Calculated properties

When a Ti-for-Ta substitution (TiTa) in ferroelectric LiTaO<sub>3</sub> (substituted fraction x = 1/8) is calculated with DFT (PBEsol), the lattice parameter a is 5.134 angstrom, the unit-cell edge length c is 13.77 angstrom, the average nearest-neighbor distance at the 6-coordinate dopant site is 1.969 angstrom and the atomic volume change ΔΩ/Ω<sub>0</sub> is -0.462 %.

We ran DFT-LDA on Pb<sub>2</sub>SnSe<sub>3</sub> [C2/m, #12] and found that its lattice parameter a is 22.01 angstrom, its lattice parameter b is 4.235 angstrom, its unit-cell edge length c is 7.343 angstrom and its lattice parameter β (conventional cell) is 109.4 °.

When FeIr<sub>3</sub> [Pm-3m, #221] is calculated with DFT (PBEsol) (remark: doubtful), the lattice parameter a is 3.745 angstrom, the ρ is 20.00 g/cm3, the average nearest-neighbour interatomic distance is 2.648 angstrom and the minimum distance between any two atoms is 2.648 angstrom. When it is measured, a = 3.792 Å (chengdeite) and the density is 19.3 g/cm³ (chengdeite, X-ray density).

When a Sb-for-Si substitution (SbSi) (site 1 of 2) in MgZnSi<sub>2</sub>O<sub>6</sub> [R3, #146] (substituted fraction x = 1/8) is calculated with DFT-LDA, the lattice parameter a is 4.810 angstrom, the unit-cell edge length c is 13.57 angstrom, the average nearest-neighbor distance at the 6-coordinate dopant site is 2.083 angstrom and the atomic volume change ΔΩ/Ω<sub>0</sub> is 4.159 %.

When Cl substituting for Se in Hf2SeTe3 [P3m1] (1 in 4) is calculated with PBE+D3(BJ), the lattice parameter a is 3.775 angstrom, the unit-cell edge length c is 13.49 angstrom, the average nearest-neighbor distance at the 3-coordinate dopant site is 2.720 angstrom and the atomic volume change ΔΩ/Ω<sub>0</sub> is -0.381 %.

We ran DFT (PBE) on TiN [I4/mmm, #139] ((001) biaxial strain, ε<sub>∥</sub> = +3.6%) and found that its lattice parameter a is 3.113 angstrom and its unit-cell edge length c is 4.184 angstrom.

When AgCuO [P4322] is calculated with DFT (PBEsol), the lattice parameter a is 4.398 angstrom, the unit-cell edge length c is 9.298 angstrom, the ρ is 6.923 g/cm3, the average nearest-neighbour interatomic distance is 1.898 angstrom and the minimum distance between any two atoms is 1.806 angstrom.

We ran DFT (PBE) on B2Te5 [I4/m] and found that its lattice parameter a is 7.988 angstrom and its unit-cell edge length c is 6.162 angstrom.

We ran DFT (PBEsol) on pyrite-type ZnSe<sub>2</sub> and found that its lattice parameter a is 6.237 angstrom. Experiment gives it a = 6.293 Å.

When an O-for-N substitution (ON) in δ-HfN (substituted fraction x = 1/16) is calculated with DFT (PBE), the lattice parameter a is 4.552 angstrom, the average nearest-neighbor distance at the 6-coordinate dopant site is 2.377 angstrom and the atomic volume change ΔΩ/Ω<sub>0</sub> is 0.284 %.

We ran DFT (PBE) on a sheet of MoSTe and found that its lattice parameter a is 3.365 angstrom and its separation of the outermost nuclei along the surface normal is 3.377 angstrom.

When AlBNP [P-6m2] is calculated with PBE+D3(BJ), the lattice parameter a is 3.163 angstrom and the unit-cell edge length c is 6.492 angstrom.

When Pt substituting for Cu in θ-Al2Cu [I4/mcm] (1 in 8) is calculated with DFT (PBEsol), the lattice parameter a is 6.022 angstrom, the unit-cell edge length c is 4.859 angstrom, the average nearest-neighbor distance at the 10-coordinate dopant site is 2.573 angstrom and the atomic volume change ΔΩ/Ω<sub>0</sub> is 1.441 %.

When a Sb-for-Zr substitution (SbZr) in K<sub>2</sub>ZrWO<sub>6</sub> [P4/mmm, #123] (substituted fraction x = 1/4) is calculated with DFT (PBEsol), the lattice parameter a is 4.001 angstrom, the unit-cell edge length c is 8.098 angstrom, the average nearest-neighbor distance at the 6-coordinate dopant site is 2.001 angstrom and the atomic volume change ΔΩ/Ω<sub>0</sub> is -1.865 %.

We ran DFT (PBEsol) on chalcopyrite BeGeP<sub>2</sub> and found that its lattice parameter a is 5.180 angstrom and its unit-cell edge length c is 10.37 angstrom.

We ran DFT (PBEsol) on ZrCo<sub>2</sub> [Fd-3m, #227] and found that its lattice parameter a is 6.809 angstrom. When it is measured, a = 6.94 Å (MgCu2 type).

We ran DFT (PBE) on CuS2 [Pa-3] and found that its lattice parameter a is 5.813 angstrom. As measured, it has a = 5.79 Å (pyrite, synthesized under high pressure).

When Ga5InAs6 [P3m1] is calculated with r2SCAN meta-GGA, the lattice parameter a is 4.059 angstrom and the unit-cell edge length c is 19.92 angstrom.

We ran r2SCAN meta-GGA on Mg2CdZnS4 [R3m] and found that its lattice parameter a is 3.986 angstrom and its unit-cell edge length c is 39.23 angstrom.

We ran r2SCAN meta-GGA on a Cl-for-Se substitution (ClSe) in Cd<sub>4</sub>SeTe<sub>3</sub> [Pmm2, #25] (substituted fraction x = 1/4) and found that its lattice parameter a is 4.607 angstrom, its lattice parameter b is 9.178 angstrom, its unit-cell edge length c is 6.445 angstrom, its average nearest-neighbor distance at the 4-coordinate dopant site is 2.857 angstrom and its atomic volume change ΔΩ/Ω<sub>0</sub> is 1.492 %.

We ran DFT (PBEsol) on a Ta-for-Sc substitution (TaSc) in C15 ScFe<sub>2</sub> (substituted fraction x = 1/8) and found that its lattice parameter a is 6.848 angstrom, its average nearest-neighbor distance at the 16-coordinate dopant site is 2.850 angstrom and its atomic volume change ΔΩ/Ω<sub>0</sub> is -0.534 %.

We ran DFT (PBEsol) on Zr<sub>5</sub>Al<sub>2</sub>C<sub>3</sub> [R-3m, #166] and found that its lattice parameter a is 3.303 angstrom and its unit-cell edge length c is 51.44 angstrom.

We ran r2SCAN meta-GGA on an O-for-N substitution (ON) (next to 2 Mo and 4 Ta) in TaMoN<sub>2</sub> [Pmm2, #25] (25% O doping) and found that its lattice parameter a is 2.916 angstrom, its lattice parameter b is 2.886 angstrom, its unit-cell edge length c is 5.077 angstrom, its average nearest-neighbor distance at the 6-coordinate dopant site is 2.270 angstrom and its atomic volume change ΔΩ/Ω<sub>0</sub> is 1.938 %.

When a P-for-S substitution (PS) (next to 3 Mo) in TaMoS<sub>4</sub> [P-6m2, #187] (substituted fraction x = 1/16) is calculated with PBE+D3(BJ), the lattice parameter a is 3.237 angstrom, the unit-cell edge length c is 11.86 angstrom, the average nearest-neighbor distance at the 3-coordinate dopant site is 2.421 angstrom and the atomic volume change ΔΩ/Ω<sub>0</sub> is -0.604 %.

We ran DFT (PBEsol) on SiC [P6<sub>3</sub>/mmc, #194] and found that its lattice parameter a is 2.852 angstrom, its unit-cell edge length c is 4.735 angstrom, its ρ is 3.992 g/cm3, its average nearest-neighbour interatomic distance is 2.028 angstrom and its minimum distance between any two atoms is 2.028 angstrom. When SiC (6H, 15R and 3C mixture) is measured, the density is 3.22 g/cm³ (ceramic, hot-pressed, mixed polytypes).

When a sheet of SiS<sub>2</sub> is calculated with DFT (PBE), the lattice parameter a is 5.941 angstrom, the lattice parameter b is 8.105 angstrom and the separation of the outermost nuclei along the surface normal is 3.074 angstrom.

When S substituting for Br in vacancy-ordered double perovskite K2PtBr6 [Fm-3m] (1 in 24) is calculated with DFT-LDA, the lattice parameter a is 9.964 angstrom, the average distance from the dopant site to its nearest neighbor is 2.278 angstrom and the atomic volume change ΔΩ/Ω<sub>0</sub> is -0.831 %.

When Ge<sub>2</sub>BiSb<sub>3</sub>Te<sub>8</sub> [Pm, #6] is calculated with r2SCAN meta-GGA, the lattice parameter a is 7.385 angstrom, the lattice parameter b is 4.296 angstrom, the unit-cell edge length c is 14.24 angstrom, the ρ is 6.524 g/cm3, the average nearest-neighbour interatomic distance is 2.882 angstrom and the lattice parameter β (conventional cell) is 101.3 °.

When In<sub>2</sub>AlN<sub>3</sub> [P-3m1, #164] is calculated with DFT (PBEsol), the lattice parameter a is 3.140 angstrom and the unit-cell edge length c is 15.56 angstrom.

When Mg4SnSiO8 [F-43m] is calculated with DFT (PBE), the lattice parameter a is 8.433 angstrom.

We ran DFT (PBEsol) on Li<sub>2</sub>PbHfSe<sub>4</sub> [Pmm2, #25] and found that its lattice parameter a is 3.889 angstrom, its lattice parameter b is 5.412 angstrom and its unit-cell edge length c is 8.700 angstrom.

When C15 ZrV<sub>2</sub> is calculated with r2SCAN meta-GGA, the lattice parameter a is 7.336 angstrom. In the lab, it shows a = 7.45 Å.